{"compound": "MgSc6SnN8", "space_group": "P-42m", "system": "Bi substituting for Sn, 1 in 4", "method": "PET-OMat-S (machine-learned potential)", "substitutional energy [eV]": 2.24}
{"compound": "orthorhombic TiMoAg3Al3", "space_group": "Pmmm", "method": "GGA-PBEsol", "volume [Å³ per atom]": 15.9}
{"compound": "rock-salt SnSe", "space_group": "Fm-3m", "method": "GGA-PBEsol", "volume [Å³ per atom]": 26.4, "experimental value": "volume = 27.27 Å³/atom (diffraction)"}
{"compound": "trigonal InAl5P3Sb3", "space_group": "P3m1", "system": "Zn_In, 1 in every 4 substituted", "method": "LDA", "theoretical HOMO-LUMO energy gap ΔEHL [eV]": 0.000}
{"compound": "orthorhombic U2CrN3", "space_group": "Immm", "system": "(010) surface, 5.5 Å thin film", "method": "GGA-PBEsol", "remark": "doubtful", "surface energy per unit area [J/m²]": 2.41}
{"compound": "orthorhombic TaVO5", "space_group": "Pmc21", "system": "neutral Vac_O (site 2 of 5), 28 atoms per supercell", "method": "TM", "total spin magnetic moment of the cell [Bohr magnetons]": 2, "maximum spin magnetic moment on a single atom [Bohr magnetons]": 0.429}
{"compound": "tetragonal Nb3Ir4Zn", "space_group": "P4/mmm", "system": "(110) surface, 6.1 Å thin film", "method": "GGA-PBEsol", "density of states within about 0.2 eV of the Fermi energy [states/eV per atom]": 1.026}
{"compound": "2H-BaNiO3", "space_group": "P63/mmc", "system": "Ga_Ni, 1 in every 6 substituted", "method": "HSE", "remark": "doubtful: it includes the strain energy of another functional's geometry", "substitutional energy [eV]": 0.07}
{"compound": "KCaBr3", "space_group": "R-3", "system": "(11-20) surface, 7.6 Å film", "method": "HSE12", "ionisation energy [eV]": 7.79}
{"compound": "trigonal IrRhCoCu", "space_group": "P3m1", "system": "(11-20) surface, 4.0 Å thin film", "method": "r²SCAN", "theoretical band gap Eg [eV]": 0.00}
{"compound": "Cs4TlCl5", "space_group": "I4", "method": "MACE-MPA-0 (machine-learned potential)", "volume [Å³ per atom]": 42.3}
{"compound": "FeCoMn4", "space_group": "P21/m", "method": "GGA-PBEsol", "remark": "doubtful", "E_form [eV/atom]": -0.01}
{"compound": "tetragonal ZrPd2Cu", "space_group": "I4/mmm", "system": "(100) surface, 7.9 Å thin film", "method": "HSE", "E_vac − EF [eV]": 4.02}
{"compound": "trigonal CoNi2Cu2", "space_group": "P-3m1", "system": "(0001) surface, 10.2 Å thin film", "method": "r2SCAN+rVV10", "remark": "doubtful: it includes the strain energy of another functional's geometry", "surface energy per unit area [J/m²]": 1.87}
{"compound": "Pt2S3Se", "space_group": "P2/m", "system": "sheet, 1 layer", "method": "HSE06+D3", "ionisation energy [eV]": 6.74}
{"compound": "SrAlSiH", "space_group": "P3m1", "system": "(11-20) surface, 4.2 Å film", "method": "GGA-PBEsol", "theoretical band gap Eg [eV]": 0.44, "experimental value": "bulk SrAlSiH (P3m1): band gap = 0.63 eV (powder, optical absorption)"}
{"compound": "MgZnGa", "space_group": "C2/m", "system": "neutral Ga vacancy, 24-atom cell", "method": "r²SCAN", "maximum host-atom displacement [angstrom]": 2.110}
{"compound": "monoclinic HfTa4C2N2", "space_group": "C2/m", "method": "r²SCAN", "theoretical density [g/cm³]": 14.54, "average nearest-neighbor distance [angstrom]": 2.175, "unit cell dimension a [angstrom]": 9.863, "b [angstrom]": 4.446, "unit-cell edge length c [angstrom]": 6.976, "β angle of the conventional unit cell [°]": 134.6}
{"compound": "rhombohedral Pb2ScBiO6", "space_group": "R-3", "method": "GGA-PBEsol", "remark": "doubtful: the cell is unstable against strain in DFT", "elastic modulus C11 [GPa]": 178.9, "elastic modulus C12 [GPa]": 144.8, "elastic modulus C13 [GPa]": 63.31, "elastic modulus C33 [GPa]": 142.0, "elastic modulus C44 [GPa]": -31.68}
{"compound": "trigonal SrIrRhO6", "space_group": "P312", "system": "neutral V_O, 27 atoms per supercell", "method": "r²SCAN", "average outward relaxation of the first-neighbor shell around the defect [angstrom]": -0.013, "maximum host-atom displacement [angstrom]": 0.264}
{"compound": "VRh", "space_group": "P4/mmm", "system": "(110) surface, 15.3 Å film", "method": "BEEF-vdW", "E_vac − EF [eV]": 4.74}
{"compound": "8H-ZnS", "system": "Re_Zn (site 2 of 4), 1 in every 24 substituted", "method": "r²SCAN", "substitutional energy [eV]": 4.83}
{"compound": "tetragonal CeRuAsO", "space_group": "P4/nmm", "system": "(101) surface, 7.2 Å thin film", "method": "PBEsol+SOC", "E_vac − EF [eV]": 2.94}
{"compound": "orthorhombic Cu2SnTe3", "space_group": "Imm2", "system": "(100) surface, 8.6 Å thin film", "method": "r2SCAN+SOC", "density of states within about 0.2 eV of the Fermi energy [states/eV per atom]": 0.477}
{"compound": "orthorhombic Au6Sn3Bi", "space_group": "Cmc21", "system": "(010) surface, 10.8 Å thin film", "method": "HISS", "remark": "doubtful", "density of states within about 0.2 eV of the Fermi energy [states/eV per atom]": 0.251}
{"compound": "rhombohedral Ba6IrPt", "space_group": "R-3", "system": "(11-20) surface, 7.6 Å thin film", "method": "HSE", "remark": "doubtful: it includes the strain energy of another functional's geometry", "surface energy per unit area [J/m²]": 0.43}
{"compound": "hexagonal Ti3PtC2", "space_group": "P63/mmc", "system": "Si_C, 1 in every 16 substituted", "method": "GGA-PBEsol", "density of states within about 0.4 eV of the Fermi energy [states/eV per atom]": 0.552}
{"compound": "rhombohedral NiAu3As8", "space_group": "R-3", "method": "HSE", "density of states within about 0.4 eV of the Fermi energy [states/eV per atom]": 0.359, "Hill-averaged shear modulus GH [GPa]": 48.35, "E_Hill [GPa]": 126.4, "elastic modulus C11 [GPa]": 172.5, "elastic modulus C12 [GPa]": 74.04, "elastic modulus C13 [GPa]": 83.37}
{"compound": "NbWS3Te", "space_group": "Pm", "method": "r2SCAN+D3(BJ)", "density of states within about 0.4 eV of the Fermi energy [states/eV per atom]": 0.419}
{"compound": "LaAg4Al2", "system": "(100) film, about 10 Å thick (on the ordered crystal's own axes), with Cu for the outermost Ag", "method": "HSEsol", "theoretical band gap Eg [eV]": 0.00}
{"compound": "orthorhombic In2GaBP4", "space_group": "Pmm2", "method": "r²SCAN", "theoretical density [g/cm³]": 4.431, "average nearest-neighbor distance [angstrom]": 2.234, "unit cell dimension a [angstrom]": 3.804, "b [angstrom]": 7.634, "unit-cell edge length c [angstrom]": 5.602, "mean nearest-neighbour (NN) distance of gallium for a coordination number of 4 [angstrom]": 2.390}
{"compound": "rhombohedral ZnHfN2", "space_group": "R-3m", "system": "(11-20) surface, 9.9 Å thin film", "method": "vdW-DF3-opt1", "remark": "doubtful: it includes the strain energy of another functional's geometry", "surface energy per unit area [J/m²]": 1.46}